Formula & Symmetry & System & Method & Remark & Result & experimental value \\
\hline
orthorhombic AuCa8Pd5Zn2 & Fmm2, #42 & ordered, space group Fmm2, 17% unlike pairs & r2SCAN meta-GGA & - & DOS within ~0.4 eV of EF 0.412 states/eV per atom; total energy with respect to the Fmm2 configuration with 33% unlike-atom pairs -0.956 meV atom⁻¹ & - \\
monoclinic neptunium disilicide (NpSi2) & C2/c, #15 & +3.6% uniaxial deformation along [010] & DFT-LDA & - & net magnetization 0.00 Bohr magnetons per atom & - \\
V5Si & Cmmm & +1% biaxial strain in the (001) plane & GGA-PBEsol & - & DOS within ~0.2 eV of EF 0.953 states/eV per atom; E(ε) − E(0) 2.022 meV atom⁻¹; mean in-plane stress σ∥ (positive = tensile) 2.816 GPa & - \\
orthorhombic carbon tetrabromide (CBr4) & Cmc21, #36 & - & SevenNet-0+D3(BJ) (machine-learned potential) & doubtful: it relaxed to a cell whose proportions differ from the given one's by over 8% & volume 28.4 A^3/atom & CBr4 (C2/c): volume 31.88 Å³/atom (diffraction) \\
trigonal CuF6Rh & P-31c, #163 & - & r2SCAN meta-GGA & doubtful: the gap is so narrow that the bands may be inverted & directionally averaged hole effective mass (harmonic mean) 0.771 m_e & - \\
monoclinic Pt2Se6Sn & C2/m, #12 & +1% axial strain along [010] at fixed cross-section & DFT-LDA & doubtful: a control may not isolate what it is meant to, or may not be quite as described & electron effective mass 0.38 m_e & - \\
NiAs-type beryllium telluride & - & - & r2SCAN meta-GGA & - & a-axis length 3.855 Å; unit-cell parameter c 6.035 Å; ρ_calc 5.841 g cm⁻³; mean nearest-neighbour distance 2.689 Å; distance from tellurium to the closest atom in its first coordination shell 2.689 Å; longest Te bond length in the first coordination shell 2.689 Å & BeTe (F-43m): density 5.09 g/cm³ \\
FeCo3Ni4 & Immm & - & PET-OMat-S (machine-learned potential) & without LO-TO splitting & highest optical phonon frequency at Γ 271 cm⁻¹ & - \\
orthorhombic Mo2Nb3Ru & Cmmm, #65 & - & HSE06 hybrid DFT & - & theoretical E_gap 0.00 eV & - \\
triclinic C16H48Ge4Tl2P2 & P-1, #2 & - & DD-r2SCANH & - & theoretical E_gap 5.82 eV & - \\
tetragonal HfHg2Pd & P4/mmm, #123 & - & r2SCAN meta-GGA & - & DOS within ~0.2 eV of EF 0.767 states/eV per atom & - \\
Hf3Ti3Ru4Ir2 & P4/mmm & - & GGA-PBEsol & - & heat of formation -0.74 eV atom⁻¹ & - \\
orthorhombic AuRbS2 & Cmcm, #63 & - & HSE06 hybrid DFT & - & volume 35.1 A^3/atom & - \\
tetragonal bismuth oxytelluride (Bi2O2Te) & I4/mmm, #139 & +1% uniaxial deformation along [110] & HSE06 hybrid DFT & - & theoretical direct gap Eg,dir 1.621 eV & - \\
monoclinic Ag5As2CuS8 & C2, #5 & 1 GPa & HSE06 hybrid DFT & - & theoretical direct gap Eg,dir 1.649 eV & - \\
Ru & Fm-3m & - & MACE-MPA-0 (machine-learned potential) & - & Hill shear modulus 214.8 GPa; Hill-averaged Young's modulus 527.0 GPa; elastic constant C11 524.3 GPa; elastic constant C12 220.5 GPa; elastic constant C44 270.9 GPa; Poisson's ratio from the Hill-averaged bulk and shear moduli 0.227 & Ru (P63/mmc): shear modulus 168.6 GPa, Young's modulus 412 GPa; Ru (hcp, P63/mmc): Poisson's ratio 0.25 \\
monoclinic Pt2S10Sn2Ta & C2/m, #12 & lattice fixed to that of TaSn2Pt2Se10 & rev-vdW-DF2 & - & DOS within ~0.4 eV of EF 0.290 states/eV per atom & - \\
orthorhombic sodium aurate (NaAuO2) & Cmcm, #63 & +1% uniaxial deformation along [010] & GGA-PBEsol & - & longest Au bond length in the first coordination shell 2.008 Å; mean ε_trans -0.362 % & - \\
tetragonal Cu6NbTe8V & P-4m2, #115 & - & r2SCAN meta-GGA & - & theoretical E_gap 0.83 eV & - \\
monoclinic Cd2K2SSeTe & Cm, #8 & - & GGA-PBEsol & - & heat of formation -0.81 eV atom⁻¹ & - \\
C10H8I2F2N2Pt & P-1 & at 0.5 GPa & r2SCAN+rVV10 & doubtful & electron effective mass 2.02 m_e & - \\
hexagonal AgAlU & P63/mmc, #194 & - & HSE06 hybrid DFT & - & DOS within ~0.2 eV of EF 0.334 states/eV per atom; spin polarisation near the Fermi level -3.02 %; maximum site-projected spin moment 2.451 Bohr magnetons & - \\
hexagonal xenon (Xe) & P63/mmc, #194 & - & r2SCAN+D3(BJ) & - & theoretical E_gap 6.93 eV & Xe (solid): band gap 9.3 eV (at normal density) \\
FeSb2O6 & P-31m & - & r2SCAN meta-GGA & - & elastic constant C13 63.89 GPa; elastic constant C33 162.1 GPa; elastic constant C44 53.48 GPa; maximum site-projected spin moment 3.746 Bohr magnetons; Poisson's ratio from the Hill-averaged bulk and shear moduli 0.299; polycrystalline longitudinal elastic wave velocity vl 5.884 km/s & - \\
BaSi2 & P4332 & at 4.5 GPa & HSE03 & - & theoretical direct gap Eg,dir 0.212 eV & BaSi2 (Pnma): smallest direct gap 1.39 eV (film, 500 nm, 295 K, direct absorption edge from photocurrent spectrum) \\
orthorhombic ordered Ba0.5Ca0.5Mg2Bi2 & Cmme, #67 & - & r2SCAN meta-GGA & - & heat of formation -0.65 eV atom⁻¹ & - \\
hexagonal BaGe3O4 & P-62c, #190 & lattice fixed to that of BaSn3O4 & TASK & - & theoretical E_gap 3.70 eV & - \\
tetragonal ErGa5Ni & P4/mmm, #123 & lattice fixed to that of ScNiGa5 & r2SCAN meta-GGA & - & DOS within ~0.2 eV of EF 0.775 states/eV per atom; spin polarisation near the Fermi level -64.64 %; Hill shear modulus 58.07 GPa; Hill-averaged Young's modulus 148.8 GPa; elastic constant C11 222.7 GPa; elastic constant C12 37.25 GPa & - \\
monoclinic Mg2Ni2Si3 & C2/m, #12 & +2% uniaxial deformation along [100] & PET-OMAD-S (machine-learned potential) & - & volume 14.1 A^3/atom & - \\
Ag3AsS4 & Pmn21 & at 0.5 GPa & GGA-PBEsol & doubtful: the gap is so narrow that the bands may be inverted & directionally averaged hole effective mass (harmonic mean) 0.205 m_e & - \\
ZnV2O4 & I41/amd & +2% biaxial strain in the (100) plane & r2SCAN meta-GGA & - & net magnetization 0.00 Bohr magnetons per atom & - \\
Sn3HfS3Se5 & P3m1 & +1% biaxial strain in the (0001) plane & r2SCAN+rVV10 & - & ε⊥ (normal to the (0001) plane) -0.800 % & - \\